compound  symmetry  system  theory  average volume per atom [A^3/atom]  experiment
PdPtS6Sn2  Cm  -  r2SCAN+rVV10  23.4  -
Ir2PdPt  P4/mmm  -  mBEEF  14.0  -
CdI2-type silicon(IV) sulfide  P-3m1  -  LDA  17.4  SiS2 (I-42d): volume 21.34 Å³/atom (diffraction)
NiSb2O6 (nickel(II) antimonate)  Cmmm  -  r²SCAN  11.3  -
CsCl-type strontium monosulfide  -  at 1.5 GPa  AFQMC  23.3  SrS (Fm-3m) at ambient pressure: volume 27.26 Å³/atom (diffraction)
Co2Si6Ti  P-3m1  -  GGA-PBEsol  13.8  -
Cd3SeTe2  I4/mmm  -  SevenNet-0 (machine-learned potential)  27.5  -
L12 Pt3In  Pm-3m  -1.6% uniaxial strain along [110]  OFR2  15.9  unstrained Pt3In (Pm-3m): volume 15.86 Å³/atom (diffraction)
MgLa2CrO6  R-3  +1.6% biaxial strain in the (0001) plane  GGA-PBEsol  11.8  -
BiBrPo  P3m1  +1% uniaxial deformation along [11-20]  HSE06+D3  36.1  -
PtSe3SnTe3Zr  Cm  -  r2SCAN+D3(BJ)  26.8  -
CuGeLa  P-6m2  biaxially strained by +1.5% in the (0001) plane  PBEsol+SOC  21.6  -
V (vanadium metal)  Im-3m  +2.25% uniaxial deformation along [111]  HISS  12.8  unstrained V (Im-3m): volume 13.88 Å³/atom (diffraction)
AgHRaS  P4/nmm  -  HSE  22.4  -
Al3As2B3P4  P3m1  -  HISS  16.4  -
SbSe3Sn2Te  C2  -  r²SCAN  30.0  -
CNb2S MAX phase  P6_3/mmc  -  MS2  13.6  -
CoNi2In3  P-3m1  -  r²SCAN  15.3  -
Ag2FeNi  P4mm  -  optPBE-vdW  14.9  -
GePt4Si2SnSr2  P-4m2  at 16 GPa  PET-MAD-S 1.6 (machine-learned potential)  17.6  -
Ag2SSeTl2  Pmma  -  GGA-PBEsol  23.5  -
Co2Ni3Pd2  Cm  -  EAM (force field)  12.3  -
LaSiTe3  P-31m  -  MACE-MPA-0+D3(BJ) (machine-learned potential)  34.3  -
AlSBr  C2/m  -  rev-vdW-DF2  25.7  -